Simulation summary

| Compound | Symmetry | Case | Method | Remark | Result | experiment |
|---|---|---|---|---|---|---|
| orthorhombic HfTaCN | Pmma | on the lattice of HfZrCN | HSE06 | - | calculated band-gap energy 0.00 eV | - |
| ZnTe | R3m | - | PBEsol | without LO-TO splitting | top zone-centre optical mode 200 cm^-1 | ZnTe (zinc blende, F-43m): highest zone-centre phonon 177 cm⁻¹ (single crystal, 300 K, off-resonance Raman) |
| trigonal Bi2O2S | P-3m1 | -1% biaxial strain in the (0001) plane | HSE06 | without LO-TO splitting | top zone-centre optical mode 391 cm^-1 | - |
| rhombohedral PtTe | R-3m | -0.8% biaxial strain in the (0001) plane | r²SCAN+D3(BJ) | - | softest optical mode frequency at q = 0 (negative if unstable) 89.71 cm^-1 | - |
| triclinic Co2AsPO8 | P-1 | - | HSE06+D3(BJ) | doubtful | directionally averaged hole effective mass (harmonic mean) 2.519 m0 | - |
| orthorhombic KAuSe | Cmcm | - | PET-OMat-S (machine-learned potential) | - | formation energy from the elements -0.76 eV per atom | - |
| monoclinic Ag2ZnSiS4 | Pc | - | MACE-MPA-0 (machine-learned potential) | - | mean atomic volume 21.5 Å³/atom | - |
| orthorhombic NbV4Ge | Cmmm | - | PBEsol | - | electronic density of states near the Fermi level (within about 0.4 eV) 1.003 states/eV per atom; polycrystalline shear modulus in the Voigt-Reuss-Hill approximation 45.97 GPa; isotropic Young's modulus in the Voigt–Reuss–Hill (VRH) scheme 127.7 GPa; highest zone-center phonon frequency of the computed cell 311.7 cm^-1; V5Ge–Nb5Ge mixing energy (Cmmm endmembers as reference) 54.80 meV per atom; VRH Poisson's ratio 0.389 | - |
| hexagonal Sr4Ta2O9 | P63/m | - | HSE06 | - | softest optical mode frequency at q = 0 (negative if unstable) 31.12 cm^-1 | - |
| hexagonal LaNiAs | P63/mmc | - | PET-OMat-S (machine-learned potential) | - | softest optical mode frequency at q = 0 (negative if unstable) 74.02 cm^-1 | - |
| BaCuGe3 | I4mm | - | PBEsol+D3 | - | electronic density of states near the Fermi level (within about 0.2 eV) 0.228 states/eV per atom | - |
| triclinic Sn4RuP4 | P1 | - | r2SCAN | - | mean atomic volume 22.1 Å³/atom | - |